[r2SCAN] Al6TbTh2 [P6/mmm]: volume = 23.0 Å³ per atom
[r2SCAN] AlZn2Zr [P4/mmm]: shear modulus = 77 GPa, Young's modulus = 188 GPa
[HSE06] Ag3Se4Ta [P-43m]: calculated band gap = 2.50 eV
[VASP (HSE06)] mixed As/CN-terminated Ge(111) (As:CN = 2:1): ionisation potential = 6.90 eV, electron affinity = 6.15 eV
[the study of a defect (r²SCAN+rVV10, against HSE06's band edges)] chalcopyrite AlCuTe2, Sb incorporated on the Te sublattice: defect's formation energy in mid-gap, under the growth that favours it = 0.43 eV
[r²SCAN+rVV10] Th2Co2Bi [Pmmn]: formation energy = -0.20 eV per atom
[VASP (PBEsol with hybrid band edges)] GaSb with 10^17.4 cadmium dopant atoms per cubic centimetre, synthesized at 400 °C with the anion share set to 0.5 (remark: in holes, at the solubility limit): log10 of the doping limit per cm³ = 19.14
[our DFT code (PBEsol)] AlN: AlN with 1 Ge added, and 1 Al and 2 N removed, in charge state −1, structure 0a7899: energy from the start = -1.69 eV
[r²SCAN+rVV10] (103) As2CsZn2 surface [I4/mmm]: work function = 4.20 eV
[r²SCAN+rVV10] O7Sn2Te [I-42d]: density = 6.84 g/cm³, energy above competing phases = 45 meV/atom, cohesive energy = 4.47 eV/atom
[PBE] BaZnSi [P63/mmc], (0001) surface: surface energy = 0.72 J/m²
[RPBE] (112) CRe2SiTb surface [Cmcm]: adsorption energy of H by RPBE = -0.83 eV
[r2SCAN] ClF6K [R-3m]: net magnetic moment = 0.00 μB per atom
[r²SCAN+rVV10] (11-26) Cl6MgSn surface [R-3]: surface energy = 0.34 J/m²
[r²SCAN+rVV10] CdI2-type Cl2V: net magnetic moment = 0.00 μB per atom
[r2SCAN] SrZnO2 [Pnma]: volume = 13.8 Å³ per atom [expt.: volume 13.90 Å³/atom (diffraction)]
[VASP (PBE)] Ag on the Pd(100) seed (0.5 ML/s deposition at 290 K): terrace barrier = 0.474 eV, descent barrier = 0.469 eV, log10 of the islands per cm² = 12.78, seed left bare at 1 ML = 19.7 %, atoms swapped into the seed = 0.0 %
[VASP (PBEsol with hybrid band edges)] GaSe with 10^18.1 cadmium dopant atoms per cubic centimetre, synthesized at 700 °C with the anion share set to 1: log10 of the holes per cm³ = 16.64, log10 of the solubility per cm³ = 17.09, supersaturation = 0.345 eV
[r²SCAN+rVV10] H6K2Pd [Fm-3m]: density = 2.42 g/cm³, energy above competing phases = -25 meV/atom, cohesive energy = 2.55 eV/atom
[r2SCAN] (201) As2Pd2Sr3 surface [C2/m]: surface energy = 0.69 J/m²
[HSE06] WO3 [P6mm]: calculated least direct gap = 4.22 eV [expt.: WO3 (P21/c): smallest direct gap 3.5 eV (direct optical gap, photoelectrochemical)]
[r2SCAN] BeF6Ni [P-1]: formation energy = -2.27 eV per atom
[HSE06 defect energies in mass action] WSe2 with 10^19.8 niobium dopant atoms per cubic centimetre, synthesized at 600 °C with the anion share set to 0.1: log10 of the holes per cm³ = 19.00, supersaturation = -0.286 eV
[r2SCAN] Hf4NaSb2Si [I4/mcm]: net magnetic moment = 0.00 μB per atom
[HSE06] tetragonal perovskite O3PbTi: calculated least direct gap = 3.57 eV
[PBEsol] ThRhSb2 [P4/nmm]: formation energy = -0.79 eV per atom
[optB86b-vdW] Cs2GeI4 [I4/mmm]: formation energy = -1.08 eV per atom
[r2SCAN] (111) Os2ScZr surface [Fm-3m]: surface energy = 2.75 J/m²
[r2SCAN] MnP-type PW: formation energy = -0.38 eV per atom
[r²SCAN+rVV10] MoO6U [P-1]: density = 6.10 g/cm³, cohesive energy = 6.28 eV/atom
[r2SCAN] CdSnF6 [R-3]: calculated least direct gap = 4.89 eV
[r²SCAN+rVV10] (10-10) AlInO3 surface [P63/mmc]: surface energy = 1.38 J/m²